DFT results

When Sn₂GeSi (C2/m) is calculated with PET-OMAD-S (machine-learned potential), the formation energy is 0.10 eV per atom.

We ran LDA on NbMoSe2S2 (P3m1) (P3m1 order with 10% unlike pairs) and found that its volume is 18.8 Å³ per atom.

When La4BiSb (Cmmm) is calculated with PBEsol (remark: doubtful: it includes the strain energy of another functional's geometry), the formation energy is -0.84 eV per atom.

We ran PBEsol on LaMnSi (P4/nmm) (spins alternating (100) planes) and found that its density of states within about 0.4 eV of the Fermi level is 1.006 states/eV per atom, its largest spin moment on one atom is 2.438 μB and its energy relative to the ferromagnetic start is 39.85 meV per Mn atom. In the lab, LaMnSi (P4/nmm) shows an ordered moment of 3.27 μB (powder, for Mn, 1.4 K, neutron diffraction).